Crystal, Space group, Theory, Result, experiment
orthorhombic PbFeO4B, Pnma, "HSE06, corrected for spin-orbit coupling", formation energy from the elements -1.8 eV atom⁻¹, -
gray tin (Sn), -, vdW-DF3-opt2, a 6.594 angstrom, "a = 6.47 Å (alpha, 286 K)"
cubic Al2CuO4, Fd-3m, r²SCANh, "calculated smallest direct band-gap energy E_g,dir 1.91 eV", -
double perovskite TiMgLa2O6, -, LAK, a 5.597 angstrom; lattice parameter b 5.623 angstrom; lattice constant c 9.700 angstrom; crystallographic angle β 125.17 °, "a = 5.564 Å (powder XRD, on the paper's own axes)"